[rVV10] Au3 Cr1 (space group Pm-3m): Debye temperature from elastic wave velocities = 159.5 K
[PBEsol] As1 Ga6 N2 P2 Sb1 (space group P1) (remark: without LO-TO splitting): highest phonon wavenumber at q = 0 (without LO–TO splitting) = 582 cm-1
[WC] O8 Sc1 Si2 Ta1 (space group I-4m2): calculated minimum direct band gap = 3.878 eV
[HSE06] wurtzite CdO (space group P6_3mc) (remark: without LO-TO splitting): highest phonon wavenumber at q = 0 (without LO–TO splitting) = 456 cm-1 [experiment: CdO (rocksalt, Fm-3m): highest zone-centre phonon = 262 cm⁻¹ (infrared measurements)]
[PBEsol] Hg5 S1 Se1 Te3 (space group Cm): volume per atom = 31 Å^3/atom
[r²SCAN] HfZrTa2N2 (space group Imma): calculated energy band gap = 0.0 eV
[PBEsol] Pb5 Sr1 Te6 (space group C2/m), at 3 GPa (remark: without LO-TO splitting): highest phonon wavenumber at q = 0 (without LO–TO splitting) = 142 cm-1
[r²SCAN] Hf1 N1 Sc2 (space group Immm), +2.4% biaxial strain in (001), no Poisson relaxation: lowest ω_opt(Γ) (< 0 if imaginary) = 148.0 cm-1
[MS1] Ba2 Cu1 Li1 (space group P4/mmm): heat of formation = 0.1 eV/atom
[vdW-DF] Ba1 Br1 P1 Sr1 (space group R3m): volume per atom = 36 Å^3/atom
[HSEsol] α-VIr, -0.5% strain applied along the [100] axis: calculated energy band gap = 0.0 eV
[r²SCAN] Sc2SbSe (space group P4/mmm), on the lattice of Sc2AsSe: ⟨dNN⟩ = 2.733 Å, mean Sb-site bond distance (CN = 6) = 2.735 Å
[PBEsol] IrNiSi4 (space group P4/mmm): volume per atom = 14 Å^3/atom
[r²SCAN] O1 Sc3 Zr1 (space group Pm-3m): calculated energy band gap = 0.0 eV
[GFN1-xTB (tight binding)] Pd (space group Fm-3m), +3.6% uniaxial strain along [110], other dimensions held: total energy per atom referenced to zero strain = 10.96 meV/atom, uniaxial stress (tension positive) = 5.632 GPa
[MEAM (force field)] Cu1 Pt4 (space group I4/m), -1.6% biaxial strain parallel to (001): volume per atom = 14 Å^3/atom
[BLYP] RbCdIrBr4Cl2 (space group C2): volume per atom = 36 Å^3/atom
[PBEsol] ordered Hf0.5Zr1.5Sb (space group P1): volume per atom = 22 Å^3/atom
[PBEsol+U] CuSbSe (space group Pnma) (remark: doubtful: the gap is so narrow that the bands may be crossed or inverted): calculated minimum direct band gap = 0.118 eV
[MACE-MPA-0 (machine-learned potential)] Sc6SnSiO2 (space group Fm-3m): volume per atom = 17 Å^3/atom
[rVV10] S1 Se1 Ti1 (space group P3m1) (remark: without LO-TO splitting): highest phonon wavenumber at q = 0 (without LO–TO splitting) = 354 cm-1
[r2SCAN+rVV10] F2 O1 Se1 Y2 (space group R-3m): volume per atom = 15 Å^3/atom
[r²SCAN] Al2 Ga1 In1 N4 (space group R-3m), at 5 GPa: a = 2.979 Å, lattice constant c = 29.47 Å, D_calc = 6.479 g cm⁻³, ⟨dNN⟩ = 2.081 Å, distance from aluminum to the closest atom in its first coordination shell = 2.040 Å, longest Al bond length in the first coordination shell = 2.058 Å
[HSE06] B11 TiAg: volume per atom = 17 Å^3/atom [experiment: TiAg (P4/mmm): volume = 17.17 Å³/atom (diffraction)]
[HSE06] Mo1 Ni1 (space group P4/nmm), with the lattice vectors of TaNi: DOS near EF (about ±0.2 eV) = 1.008 states/eV per atom, Fermi velocity averaged over the Fermi surface = 2.549 10⁵ m/s
[r²SCAN] La2TiNbGe2 (space group P-4m2), on the lattice of Y2TiNbGe2: ⟨dNN⟩ = 2.794 Å, mean La-site bond distance (CN = 9) = 3.256 Å
[r²SCAN] Sc3 Sn1 (space group P6_3/mmc), with the lattice vectors of Ti3Sn: ⟨dNN⟩ = 2.898 Å, mean Sc-site bond distance (CN = 12) = 2.935 Å
[HISS] Fe4 Si3 Ti1 (space group P4/mmm): calculated energy band gap = 1.7 eV
[SevenNet-l3i5+D3(BJ) (machine-learned potential)] Ag1 I6 La1 Na2 (space group R3): heat of formation = -1.4 eV/atom
[r2SCAN+D4] Ba3 Mg4 O7 (space group Immm): volume per atom = 16 Å^3/atom
[r2SCAN+rVV10] Cu3 Ni1 (space group Pm-3m): DOS near EF (about ±0.2 eV) = 0.533 states/eV per atom, Fermi velocity averaged over the Fermi surface = 4.829 10⁵ m/s
[HSE06+D3] Cl2 F1 La1 (space group P6_3/mmc): lowest ω_opt(Γ) (< 0 if imaginary) = 17.00 cm-1